First-principles data

ordered MoS0.75Se1.25 in No. 156, P3m1 ordering, 10% unlike pairs by PET-MAD-S 1.6+D3(BJ) (machine-learned potential) → volume 20 Å³/atom
Ge2Si5C in Pmm2, +5.4% shear strain between [010] and [001] by GGA-PBEsol → mean distance to the nearest neighbour 2.156 Å, shortest distance from Si to its first shell of neighbours 1.910 Å, longest distance from Si to its first shell of neighbours 2.458 Å
ordered Sc0.75In0.25N in No. 166, under uniaxial strain of +0.75% in the [1-100] direction by GGA-PBE → volume 12 Å³/atom
ZrSi2CGe2 in Imm2 by LDA (remark: without LO-TO splitting) → highest zone-center phonon frequency 747 cm-1
LiAgCuTe2 in No. 12 by LAK → theoretical band gap 0.0 eV
TlCl in Cmcm, +0.5% biaxial strain in the (100) plane by GGA-PBEsol → lowest optical phonon at the zone centre (negative if imaginary) 21.98 cm⁻¹, mean electronic relative permittivity 5.302, long-wavelength refractive index (mean over directions) 2.303; vs observed: unstrained TlCl (Pm-3m): electronic permittivity 4.76 (293 K), refractive index 2.193 (single crystal)
VCr2N3 in No. 155 by AM05 → density of states within about 0.2 eV of the Fermi level 0.696 states/eV per atom
SnCuPF in No. 123, sheared by +1.5% between the [001] and [100] axes by LAK → density of states within about 0.2 eV of the Fermi level 0.130 states/eV per atom
CaCu5 in No. 191 by r²SCAN → density of states within about 0.2 eV of the Fermi level 0.404 states/eV per atom
CuInBi in No. 107 by rev-vdW-DF2 → theoretical band gap 0.0 eV
Ni3AgCu2Sn2 in Pmm2 by LDA (remark: doubtful: it includes the strain energy of another functional's geometry) → formation energy 0.0 eV/atom
MnFeCo6 in P4/mmm, -1.2% biaxial strain in the (100) plane by GGA-PBEsol → volume 10 Å³/atom
SrGa2Se4 (strontium selenogallate) in No. 66, +1.2% equibiaxial strain in (010) by MACE-MPA-0 (machine-learned potential) → energy relative to the unstrained cell 2.010 meV/atom, mean in-plane stress, positive in tension 0.927 GPa
Al3PAs2 in P3m1 by HSE06@PBE → theoretical band gap 2.0 eV
alumotantite (aluminium tantalate) by r²SCAN → theoretical band gap 3.8 eV
Pt2CuAl in No. 123, under uniaxial strain of +3.6% in the [001] direction by r²SCAN+rVV10 → density of states within about 0.2 eV of the Fermi level 0.218 states/eV per atom
Pb4HfO6 in No. 167 by GGA-PBE → volume 17 Å³/atom
MgZnGe2O6 in R3, +2% biaxial strain in the (0001) plane by mBJ → theoretical band gap 4.5 eV
Y2Ga3Al2N7 in R3m by GGA-PBEsol → volume 10 Å³/atom
TiSi2O6 in No. 21, under uniaxial strain of -2.4% in the [010] direction by GGA-PBE → volume 16 Å³/atom
Ba3ZrTi2O9 in No. 99 by GGA-PBEsol → volume 13 Å³/atom
Fe3TeO6 in R-3 by PBE+U → volume 12 Å³/atom
3C-silicon carbide, under uniaxial strain of +1% in the [110] direction by GLLB-SC → theoretical band gap 2.4 eV; vs observed: unstrained SiC (β (cubic, 3C), F-43m): band gap 2.3 eV
Be4ReGa in No. 216 by vdW-DF → density of states within about 0.2 eV of the Fermi level 0.544 states/eV per atom
Sn6S in No. 163, -1% equibiaxial strain in (0001) by vdW-DF → density of states within about 0.4 eV of the Fermi level 0.501 states/eV per atom
Ni3Si in Pm-3m, on the lattice of Ni3Ge by GGA-PBEsol → largest spin moment on one atom 0.000 μB, Poisson's ratio (Hill average) 0.275, longitudinal speed of sound in a polycrystal 6.404 km/s, transverse speed of sound in a polycrystal 3.566 km/s, elastic Debye temperature 531.9 K
CaIr2 in No. 227, keeping the SrIr2 lattice by SCAN → density of states within about 0.2 eV of the Fermi level 1.102 states/eV per atom
GeSe (germanium monoselenide), 2D sheet, both in-plane lattice constants changed by +3% by r²SCAN+rVV10 → ionization energy 5.1 eV
ordered PbS0.5Se0.5, 2D sheet by LDA → electron affinity 3.3 eV
ordered Sc0.5Ga0.5N in No. 156, +2% equibiaxial strain in (11-20) by GGA-PBE → energy relative to the unstrained cell 7.688 meV/atom, mean in-plane stress, positive in tension 4.805 GPa
Al3NPAs in No. 156 by PBEsol0 → theoretical smallest direct gap 0.420 eV
ordered Ge0.2Si0.8 in No. 160, under uniaxial strain of +3% in the [0001] direction, other dimensions fixed by GGA-PBEsol → mean distance to the nearest neighbour 2.386 Å, shortest distance from Si to its first shell of neighbours 2.379 Å, longest distance from Si to its first shell of neighbours 2.452 Å